Calculated properties

We ran GFN1-xTB (tight binding) on SiGe3 (P-6m2) (+2% uniaxial strain along [1-100]) and found that its cell volume per atom is 23.9 Å³/atom.
We ran EAM (force field) on NiAl₅ intermetallic (C2/m) (+4.5% (001) biaxial strain) and found that its strain energy per atom is 26.39 meV atom⁻¹ and its average in-plane stress (tensile positive) is 5.952 GPa.
We ran DFT (PBEsol) on a sheet of Ga2SeS and found that its a-axis length is 3.655 Å, its lattice constant b is 6.321 Å, its average distance from each atom to its closest neighbor is 2.363 Å and its height difference Δz between the highest and lowest atoms is 4.867 Å.
We ran DFT (PBE) on YInAl2O6 (R32) (-2% biaxial strain in the (0001) plane) and found that its cell volume per atom is 10.0 Å³/atom.
When WC-type NbN (P6̄m2) is calculated with DFT-LDA, the lowest q = 0 optical phonon frequency ν_opt (minus sign if imaginary) is 540.8 cm⁻¹.
We ran DFT (PBE) on titanium iridium nickel silicide (Ti₂IrNiSi₂) (P2₁/m) (uniaxial [001] strain of -1.5%) (remark: doubtful: the average over energy may be far from the value at the Fermi level itself, and can even change the other way) and found that its electronic density of states near the Fermi level (within about 0.4 eV) is 0.679 states/eV per atom.
When magnesium zinc oxide (Mg₃ZnO₄) (I4/mmm) is calculated with DFT (PBE), the volumetric mass density is 4.309 g cm⁻³, the average distance from each atom to its closest neighbor is 2.126 Å, the a-axis length is 4.271 Å and the c lattice constant is 17.10 Å.
When Pb₆SSe₅ (C2/m) is calculated with r2SCAN+rVV10 (remark: doubtful: it includes the strain energy of another functional's geometry), the formation energy from the elements is -0.69 eV per atom.
We ran r2SCAN meta-GGA on cesium yttrium vanadium oxide (CsYV₂O₇) (Pmc2₁) and found that its net magnetic moment μ is 0.00 μ_B/atom.
We ran r2SCAN meta-GGA on strontium iridium tin oxide (Sr₂IrSnO₆) (P4/mmm) and found that its electronic density of states near the Fermi level (within about 0.2 eV) is 0.219 states/eV per atom, its spin polarization near the Fermi level is -68.71 % and its highest spin moment of any atom is 0.650 μB.
We ran DFT (PBE) on orthorhombic MnP (Pnma) and found that its a-axis length is 5.186 Å, its lattice constant b is 3.155 Å, its c lattice constant is 5.841 Å, its volumetric mass density is 5.971 g cm⁻³, its average distance from each atom to its closest neighbor is 2.262 Å and its d_min(P–first shell) is 2.262 Å. Experimentally, it has a = 5.26, b = 3.173, c = 5.916 Å (diffraction, on the paper's own axes) and a density of 5.71 g/cm³.
We ran DFT-LDA on MoReS₃Te (P3m1) and found that its net magnetic moment μ is 0.00 μ_B/atom.
When hafnium zirconium tin sulfide (HfZrSnS₆) (P3m1) is calculated with SevenNet-0 (machine-learned potential), the cell volume per atom is 21.1 Å³/atom.
We ran DFT (PBE) on nickel aluminum arsenide (Ni₂AlAs) (Pmc2₁) and found that its longest center-to-vertex distance in the Al coordination polyhedron is 2.541 Å.
We ran GFN1-xTB (tight binding) on cobalt nickel silicide (Co₃NiSi₄) (R3) and found that its cell volume per atom is 11.7 Å³/atom.
We ran DFT (PBE) on ZnSnPSb (I2₁2₁2₁) and found that its formation energy from the elements is -0.08 eV per atom.
When indium gallium aluminum phosphide (In₂GaAl₂P₅) (R3m) (-1% (101̄0) biaxial strain) is calculated with PET-MAD-S 1.6+D3(BJ) (machine-learned potential), the cell volume per atom is 21.9 Å³/atom.
When RuMoP (P-62m) is calculated with optB88-vdW, the theoretical band gap Eg is 0.00 eV. In the lab, RuMoP (Co2P type, Pnma) shows a band gap of 0 eV (a metal, no gap).
We ran DFT (PBE) on iron nickel boride (FeNiB₂) (Pmn2₁) (+6.75% shear, axes [001] and [010]) and found that its average distance from each atom to its closest neighbor is 1.955 Å, its d_min(B–first shell) is 1.833 Å and its longest center-to-vertex distance in the B coordination polyhedron is 2.237 Å.
We ran SevenNet-0 (machine-learned potential) on tantalum sulfide (Ta₂S₅) (Pmm2) and found that its formation energy from the elements is -0.70 eV per atom.
When platinum cobalt silicide (PtCoSi₄) (R3̄m) (under 10 GPa pressure) is calculated with revTPSS, the electronic density of states near the Fermi level (within about 0.2 eV) is 0.181 states/eV per atom.
When iron nickel oxide (FeNi₅O₆) (C2/m) is calculated with DFT (PBEsol) (remark: not the ground state), the electronic density of states near the Fermi level (within about 0.4 eV) is 0.887 states/eV per atom, the spin polarization near the Fermi level is -52.19 % and the highest spin moment of any atom is 3.756 μB.
We ran PET-OMat-S (machine-learned potential) on Ti4HfCN4 (R3m) and found that its lowest q = 0 optical phonon frequency ν_opt (minus sign if imaginary) is 98.80 cm⁻¹.
When δ-WN (P6̄m2) (uniaxial [112̄0] strain of +0.75%) is calculated with MACE-MPA-0 (machine-learned potential), the lowest q = 0 optical phonon frequency ν_opt (minus sign if imaginary) is 464.2 cm⁻¹.
We ran DFT (PBE) on spinel MgFe₂O₄ (remark: not the ground state) and found that its volumetric mass density is 4.262 g cm⁻³, its average distance from each atom to its closest neighbor is 2.011 Å, its a-axis length is 8.542 Å and its mean Fe-site bond distance (CN = 6) is 2.056 Å. In the lab, it shows a density of 4.53 g/cm³ (spinel, X-ray density) and a = 8.38 Å.
We ran DFT (PBEsol) on barium lead zirconium oxide (BaPbZr₂O₆) (Amm2) and found that its formation energy from the elements is -2.96 eV per atom.
When TlAlTe2 (I4/mcm) is calculated with DFT (PBEsol), the bulk modulus K is 29 GPa.
We ran PET-OMat-S (machine-learned potential) on CdGeNSb (P3m1) and found that its cell volume per atom is 22.9 Å³/atom.
We ran PBE+U on CuV4O11 (Cm) and found that its cell volume per atom is 12.3 Å³/atom.
We ran PET-OMat-S (machine-learned potential) on TaW₂CN₂ (P3m1) and found that its Voigt–Reuss–Hill shear modulus is 193.4 GPa, its isotropic Young's modulus in the Voigt–Reuss–Hill (VRH) scheme is 490.0 GPa, its elastic tensor component C11 is 627.6 GPa, its elastic tensor component C12 is 208.1 GPa, its elastic tensor component C13 is 195.8 GPa and its elastic tensor component C33 is 697.9 GPa.
We ran DFT (PBE) on lithium iron chloride (LiFeCl₄) (Cmmm) (remark: not the ground state) and found that its cell volume per atom is 22.9 Å³/atom.
We ran r2SCAN meta-GGA on titanium tantalum niobium nitride (Ti₂Ta₃NbN₆) (P6̄m2) and found that its formation energy from the elements is -1.46 eV per atom.